First-principles data

According to DFT-PBE, the (100) surface of BaHCl (P4/nmm) (8.8 Å film) has a theoretical smallest direct gap of 3.753 eV.
At the SevenNet-0 (machine-learned potential) level, monoclinic Pb3Se2Te(010) surface (P21/m) (film 4.4 angstroms in thickness) shows a surface energy of 0.15 J/m².
According to DFT-PBEsol, R-niobia(100) surface (film 12.9 angstroms in thickness) has an ionization energy of 5.79 eV. Experimentally, Nb2O5 (phase not stated) has an ionisation energy of 7.79 eV.
According to DFT (LDA), V_Cd× (site 3 of 5) in monoclinic Cd5HgS6 (Pm) (24 atoms per supercell, pure elements as reference) (remark: doubtful: it includes the strain energy of another functional's geometry) has a formation energy of 3.93 eV.
According to DFT-PBE, ThCr2Si2-type BaPd2As2(100) surface (film 4.5 angstroms in thickness) has a work function of 3.40 eV.
At the HSEsol level, Pb_Tl in cubic Y3TlZnP4 (P-43m) (1 out of 4) shows a theoretical widest gap near the Fermi level of 0.967 eV, a theoretical gap between filled and empty levels of 0.000 eV and a largest spin moment on one atom of 0.052 μB.
At the DFT-r2SCAN level, V_Hf× in tetragonal ordered Hf0.5Zr0.5O2 (P-4m2) (calculated in a cell of 24 atoms) shows a net spin moment of the cell of 4 μB and a largest spin moment on one atom of 0.678 μB.
At the DFT-PBEsol level, pyrite-type stannic oxide(001) surface (film 10.2 angstroms in thickness) shows a theoretical band gap of 0.73 eV. As measured, bulk SnO2 (P42/mnm) has a band gap of 3.6 eV (300 K, optical).
According to DFT-PBE, rhombohedral K2BiSbO6 (R3) has a volume of 17.1 Å³ per atom.
According to HSE06@PBE, a freestanding sheet of trigonal ZrSSe (P3m1) (3L) has a theoretical band gap of 1.34 eV. Experimentally, ZrSSe (P-3m1) has a band gap of 1.46 eV (single crystal, n-type, approximate).
According to DFT-PBE, Cd2HgZn2S5 (R3m) has a lattice constant a of 4.054 Å and a lattice constant c of 50.22 Å.
According to DFT-PBE, monoclinic Ag4GeCS6(010) surface (Cm) (film 17.7 angstroms in thickness) has an ionization energy of 5.53 eV.